{"compound": "WRe2S2Se4", "space_group": "No. 8", "method": "HSE06+D3(BJ)", "calculated E_g^dir [eV]": 0.941, "orientationally averaged effective hole mass (harmonic average) [m_e]": 1.224}
{"compound": "WN2", "space_group": "No. 187", "method": "r²SCAN", "calculated E_g^dir [eV]": 1.542}
{"compound": "Cd3S2Se", "space_group": "No. 36", "method": "GW (G0W0 from r2SCAN)", "calculated E_g^dir [eV]": 2.009}
{"compound": "CsClF6", "space_group": "No. 166", "method": "GGA-PBEsol", "calculated E_g^dir [eV]": 3.437}
{"compound": "InNbO3", "space_group": "No. 160", "method": "TASK", "calculated E_g^dir [eV]": 1.422}
{"compound": "Fr2AgAsCl6", "space_group": "Fm-3m", "system": "+2.4% biaxial strain in the (001) plane, other dimensions held", "method": "r2SCAN+rVV10", "calculated E_g^dir [eV]": 2.595}
{"compound": "Hf3S5Te", "space_group": "No. 157", "method": "LDA", "calculated E_g^dir [eV]": 0.917}
{"compound": "RbICl", "space_group": "No. 1", "system": "in the KICl lattice", "method": "r²SCAN", "calculated E_g^dir [eV]": 2.042}
{"compound": "InNbO4", "space_group": "No. 109", "method": "revPBE0", "calculated E_g^dir [eV]": 4.550}
{"compound": "Li2BaS2", "space_group": "No. 139", "method": "rSCAN", "calculated E_g^dir [eV]": 2.352}
{"compound": "Sn3SeS5", "space_group": "No. 146", "system": "uniaxial strain ε = -0.75% along [11-20]", "method": "HSE06+D3(BJ)", "calculated E_g^dir [eV]": 2.176, "E_strained − E_unstrained [meV atom⁻¹]": 0.503, "uniaxial stress (tension positive) [GPa]": -0.976}
{"compound": "CdGa4P4Se", "space_group": "No. 160", "system": "uniaxial strain ε = -1% along [0001]", "method": "r²SCAN", "calculated E_g^dir [eV]": 1.636}
{"compound": "Ag3GaP2O8", "space_group": "C2/m", "method": "r2SCANh", "calculated E_g^dir [eV]": 3.083}
{"compound": "hexagonal ZnTe", "space_group": "No. 186", "method": "GW (G0W0 from r2SCAN)", "calculated E_g^dir [eV]": 2.525, "experiment": "ZnTe (P63mc): band gap 2.3 eV (nanostructure, micro-photoluminescence of single nanowires at room temperature)"}
{"compound": "Sr3Sc2O5S", "space_group": "No. 123", "method": "GGA-PBEsol", "calculated E_g^dir [eV]": 3.451}
{"compound": "Na2Sn2O5", "space_group": "No. 12", "method": "PBE0", "calculated E_g^dir [eV]": 3.571}
{"compound": "MgV2O6", "space_group": "No. 12", "system": "-3.6% strain along [100], no Poisson relaxation", "method": "optB86b-vdW+U", "remark": "doubtful: a label or description may not fit the structure that was computed", "calculated E_g^dir [eV]": 3.020}
{"compound": "ordered Mg0.5Zn0.5S0.75Te0.25", "space_group": "No. 156", "method": "PBEsol+U", "remark": "doubtful: the gap is so narrow that the bands may be crossed or inverted", "calculated E_g^dir [eV]": 0.135}
{"compound": "defect chalcopyrite ZnGa2Se4", "space_group": "No. 82", "method": "r2SCANh", "calculated E_g^dir [eV]": 2.581, "experiment": "band gap 2.47 eV (powder, 295 K, diffuse reflectance)"}
{"compound": "RbAlC2O6", "space_group": "No. 148", "system": "in the KAlC2O6 lattice", "method": "GGA-PBEsol", "calculated E_g^dir [eV]": 4.733}
{"compound": "SrO2", "space_group": "No. 15", "method": "DD-RSH-CAM", "calculated E_g^dir [eV]": 7.758}
{"compound": "CdSiN2", "space_group": "I-42d", "system": "at 20 GPa", "method": "r2SCAN+D3(BJ)-ATM", "calculated E_g^dir [eV]": 3.238}
{"compound": "t-HfO2", "system": "uniaxial strain ε = +1% along [110]", "method": "DD-r2SCANH+SOC", "calculated E_g^dir [eV]": 7.166, "experiment": "unstrained HfO2 (phase not stated): smallest direct gap 5.9 eV"}
{"compound": "ordered KZnP0.5As0.5", "space_group": "No. 187", "method": "HSE", "calculated E_g^dir [eV]": 1.348}